Calculated properties

Nb2Ru6B (space group Fm-3m), (111) surface, 4.5 Å film
functional: HSE12
calculated band gap: 0.00 eV

Ru<sub>2</sub>WTa<sub>3</sub>, (101) film, thickness ≈ 9 Å, indexed as {310} in the underlying cubic cell, Pt substituted for the outermost Ru
functional: HSE06
calculated band gap: 0.00 eV

ZrGe<sub>2</sub>O<sub>6</sub> (space group #162)
functional: PBEsol
shear modulus (Hill average): 117.9 GPa
Young's modulus (Hill average): 301.0 GPa
elastic constant C11: 398.4 GPa
elastic constant C12: 163.8 GPa
elastic constant C13: 152.0 GPa

Sn3O4 (space group P21/c)
functional: HSE06
calculated widest gap near the Fermi level: 2.483 eV
calculated gap between filled and empty levels: 2.483 eV
observed: Sn3O4 (P21/c): band gap 2.61 eV (nanostructure, diffuse reflectance)

Cu<sub>5</sub>Ag<sub>2</sub> (space group #139), (101) surface, d<sub>slab</sub> = 8.2 Å
functional: HSE06
calculated band gap: 0.00 eV

Zn<sub>3</sub>BeSe<sub>4</sub> (space group #160), (11-20) surface, d<sub>slab</sub> = 7.8 Å
functional: PBEsol
surface energy: 0.39 J/m2

Rh<sub>2</sub>SrP<sub>2</sub> (space group #154), Ru<sub>Rh</sub> center (site 2 of 2), 1 in every 12 substituted
functional: PET-OMat-S (machine-learned potential)
substitution energy: 0.25 eV

HfTa4Nb5 (space group P4/mmm)
functional: r2SCAN+D3(BJ)-ATM+SOC
remark: doubtful: it includes the strain energy of another functional's geometry
formation energy: 0.04 eV/atom

Rb<sub>2</sub>Cs<sub>2</sub>OBr<sub>2</sub> (space group #139)
functional: PBEsol
remark: doubtful
hole mass (harmonic mean over directions): 1.227 m_e

NpTe (space group Pm-3m), Br substituting for Te, 1 in 16
functional: r2SCAN
density of states within about 0.4 eV of the Fermi level: 0.864 states/eV per atom
spin polarisation near the Fermi level: 76.45 %
net spin moment of the cell: 78.98 μB
largest spin moment on one atom: 4.435 μB

Zn<sub>3</sub>CdS<sub>2</sub>Te<sub>2</sub> (space group #6), Cd<sub>i</sub><sup>0</sup> center, simulation box of 32 atoms
functional: HSE06
calculated widest gap near the Fermi level: 1.203 eV
calculated gap between filled and empty levels: 1.203 eV

Ga<sub>2</sub>Ni<sub>5</sub>Sb (space group #139)
functional: r2SCAN
lattice constant a: 3.741 Å
lattice constant c: 14.04 Å
density: 9.373 g/cm³
mean distance to the nearest neighbour: 2.498 Å
shortest distance between two atoms: 2.454 Å

BaSrSn2O4 (space group Pmm2)
functional: MS0
remark: doubtful
mean electron effective mass: 0.80 m_e

Zr<sub>3</sub>SSe<sub>5</sub> (space group #157), sheet, 2-layer stack
functional: HSEsol
calculated band gap: 1.16 eV

L12 Pt<sub>3</sub>Cr (space group #221), Ta<sub>Cr</sub> center, 1 in every 8 substituted
functional: r2SCAN
lattice constant a: 3.907 Å
mean distance from the doped site to its 12 nearest neighbours: 2.753 Å
change in volume per atom: 0.968 %

GaAuSc (space group #189), Zn<sub>Ga</sub> center, 11.1% Zn-doped
functional: OFR2
density of states within about 0.4 eV of the Fermi level: 0.342 states/eV per atom